crystal	symmetry	system	method	calculated E$_{gap}$ [eV]	experiment
CuSiO$_{3}$·H$_{2}$O	R$\bar{3}$	-	PBE0	5.11	band gap 3.8 eV (rhombohedral dioptase, hexahydrate, powder, 300 K, UV-VIS reflectance)
Tl3TaS4	I-43m	on the r2SCAN+rVV10 structure	DD-RSH-CAM with spin-orbit coupling	3.02	band gap 2.6 eV
Bi2 Cd1 S4	C2/m	structure from r2SCAN with the rVV10 vdW correction	mBJ	2.00	-
pseudo-hollandite TlCr$_{5}$Se$_{8}$	-	-	vdW-DF3-opt2	0.32	-
Cu1 La1 O1 S1	P4/nmm	-	optB88-vdW	1.74	band gap 3.14 eV (tetragonal, direct)
Ag2 Ge1 S3	Cmc2$_{1}$	-	r2SCAN+rVV10	0.93	band gap 1.98 eV (optical absorption edge)
Ge1 Hf1 O4	I4$_{1}$/a	-	HSEsol	6.28	-
In4Te3	Pnnm	-	r2SCAN0	1.47	band gap 0.48 eV (In4Se3 type, orthorhombic, direct)